Benchmark for CeDyS3 (Pnma)

Volume
- calculated, r²SCAN: 22.89 Å³/atom
- experiment: 22.15 Å³/atom (diffraction)

Density
- calculated, r²SCAN: 5.79 g/cm³
- experiment: 5.98 g/cm³ (Gd2S3 type, X-ray density, X-ray diffraction)